Q: What does SCAN give for SrAl2ZrO6 [R32] (remark: doubtful: it includes the strain energy of another functional's geometry)?
A: The E_f is -3.39 eV per atom.

Task: estimate the GGA-PBE result for BaCaMg2Zn2 [Amm2] (-1% biaxial strain in the (100) plane).
Answer: cell volume per atom 26.2 A^3/atom

Q: What does SevenNet-l3i5 (machine-learned potential) give for LiAg2P [No. 225] (remark: without LO-TO splitting)?
A: The top zone-centre optical mode is 302 1/cm.

Q: What does HSE06@PBE give for CuAu-ordered InGaP2 [No. 115] (ε_biax = +1.5% in the (001) plane)?
A: The calculated direct band gap is 1.401 eV.
Experiment gives unstrained Ga0.5In0.5P (alloy, F-43m) a band gap of 1.85 eV (direct).

Q: What does GGA-PBEsol give for cubic Ag2O [Pn-3m]?
A: The cell volume per atom is 17.5 A^3/atom.
Experimentally, it has a volume of 17.98 Å³/atom (diffraction).

Task: estimate the r2SCAN meta-GGA result for TaNbSe5 [P2/m].
Answer: cell volume per atom 28.9 A^3/atom

Task: estimate the PBE+D3(BJ) result for InSn [P63/mmc] (-1% biaxial strain in the (11-20) plane).
Answer: cell volume per atom 29.0 A^3/atom

Task: estimate the GGA-PBEsol result for RbBiO3 [Pm-3m].
Answer: bulk elastic modulus 93 GPa

Task: estimate the PET-MAD-S 1.6 (machine-learned potential) result for HgZnS2 [No. 186] (in the HgZnSe2 lattice).
Answer: elastic constant C44 19.91 GPa, Poisson's ratio (Hill) 0.231, polycrystalline P-wave velocity 3.353 km/s, transverse sound velocity v_t of the polycrystalline aggregate 1.984 km/s and θ_D^el 220.6 K

Q: What does DFT-LDA give for HfO2 (hafnia) [No. 164]?
A: The cell volume per atom is 13.5 A^3/atom.
In experiments on HfO2 (P21/c), the volume is 11.53 Å³/atom (diffraction).

Q: What does GGA-PBE give for CdZnS2 [No. 115]?
A: The static ε_r is 10.0.

Task: estimate the PBE+D3(BJ) result for SbVP2Br2 [No. 187].
Answer: calculated band gap E_g 0.00 eV

Q: What does MACE-MPA-0 (machine-learned potential) give for LiInSn2O6 [No. 25]?
A: The cell volume per atom is 14.3 A^3/atom.

Task: estimate the PBE+D3 result for LiCuS [No. 194] (ε_biax = +1% in the (0001) plane).
Answer: cell volume per atom 14.5 A^3/atom

Q: What does GGA-PBEsol give for Pd3PtAl3Ge [R3] (-0.8% biaxial strain in the (0001) plane)?
A: The cell volume per atom is 14.3 A^3/atom.

Q: What does PET-OMat-S (machine-learned potential) give for CoNi2CuAl4 [Pmmm]?
A: The bulk elastic modulus is 150 GPa.

Q: What does PBE+D3(BJ) give for SnSSe [No. 164] (remark: without LO-TO splitting)?
A: The top zone-centre optical mode is 321 1/cm.

Q: What does PET-MAD-S 1.6 (machine-learned potential) give for Hg2SSe [No. 156]?
A: The bulk elastic modulus is 50 GPa.

Task: estimate the PET-OMat-S+D3(BJ) (machine-learned potential) result for ScInN2 [No. 123] (ε_[001] = -0.75%, uniaxial).
Answer: cell volume per atom 12.0 A^3/atom

Task: estimate the r²SCAN0 result for HfZrGe2O8 [No. 47].
Answer: calculated band gap E_g 3.70 eV

Task: estimate the GGA-PBE result for alpha-cobalt(II) sulfate (1.5 GPa).
Answer: magnetic moment per atom 0.50 Bohr magnetons per atom

Task: estimate the HSE03 result for ZrO2 (zirconium dioxide) [No. 12].
Answer: calculated band gap E_g 5.69 eV
In the lab, ZrO2 (P21/c) shows a band gap of 5.5 eV.

Task: estimate the PET-OMat-S (machine-learned potential) result for SnSi4C2Ge3 [No. 8].
Answer: cell volume per atom 17.3 A^3/atom

Task: estimate the GGA-PBEsol result for Ta2WCo9 [No. 160] (ε_[11-20] = +0.75%, uniaxial).
Answer: cell volume per atom 11.4 A^3/atom